Calculated properties

## potassium iodide (Fm-3m)
vdW-DF3-opt2 results
longitudinal speed of sound: 2.67 km/s
transverse speed of sound: 1.47 km/s
Debye temperature: 131 K
measured: longitudinal speed of sound = 2.496 km/s (NaCl structure, polycrystal, derived from elastic constants and density, VRH average), transverse speed of sound = 1.371 km/s (NaCl structure, polycrystal, derived from elastic constants and density, VRH average), Debye temperature = 132 K (cubic)

## potassium metaborate (R-3c)
r2SCAN results
volume: 14.2 Å³/atom
measured: volume = 14.37 Å³/atom (diffraction)

## FeSi-type AlPt
PBEsol results
energy of formation: -1.05 eV/atom
measured: formation enthalpy = -199.9 kJ/mol, or -1.036 eV/atom (quoted from the de Boer and Pretorius compilations)

## rock-salt BaO (Fm-3m)
BEEF-vdW results
TO phonon at Γ: 93.5 cm⁻¹
measured: zone-centre TO phonon = 146 cm⁻¹

## calcium hexaboride (Pm-3m)
BEEF-vdW results
lattice constant a: 4.152 Å
measured: a = 4.138 Å (CaB6 type)

## alpha-CoI2 (P-3m1)
LDA results
net moment: 0.33 μB/atom

## Cu3Au-type Pt3Sc
rev-vdW-DF2 results
energy of formation: -1.08 eV/atom
measured: formation enthalpy = -0.98 eV/atom

## In3CuK2Se6 (C2/c)
RPBE results
remark: it relaxed far from the starting structure
energy of formation: -0.74 eV/atom

## Li2ZnSnSe4 (Pc)
optB88-vdW results
volume: 25.1 Å³/atom
measured: volume = 24.45 Å³/atom (296 K, diffraction)

## Th3P4-type La3S4
vdW-DF-cx results
lattice constant a: 8.637 Å
measured: a = 8.72 Å

## gadolinium monosilicide (Pnma)
r²SCAN+D4 results
spin moment of Gd: 7.20 μB

## ferruccite (sodium tetrafluoroborate) (Cmcm)
optB86b-vdW results
lattice constant a: 6.816 Å
lattice constant b: 6.154 Å
lattice constant c: 6.826 Å
measured: a = 6.842, b = 6.272, c = 6.795 Å (293 K, synchrotron powder XRD, on the paper's own axes)

## NiSc (Pm-3m)
PET-OMat (a learned potential that was trained on PBE), at its own relaxed structure and not DFT's results
energy of formation: -0.50 eV/atom
measured: formation enthalpy = -89.4 kJ/mol (powder, direct synthesis calorimetry)

## hcp cadmium
optB86b-vdW results
elastic constant C33: 50.6 GPa
elastic constant C44: 14.1 GPa
elastic constant C66: 24.1 GPa
measured: C33 = 50.85 GPa (hcp, single crystal, 300 K, adiabatic), C44 = 18.5 GPa (hexagonal, single crystal, 293 K, isothermal), C66 = 37.6 GPa (hcp, 293 K)

## chromium(II) chloride (Pnnm)
r2SCAN results
volume: 23.2 Å³/atom
measured: volume = 22.88 Å³/atom (diffraction)

## orthorhombic dinickel silicide
revPBE results
bulk modulus: 181 GPa
measured: bulk modulus = 147 GPa (orthorhombic Pbnm, x-ray diffraction)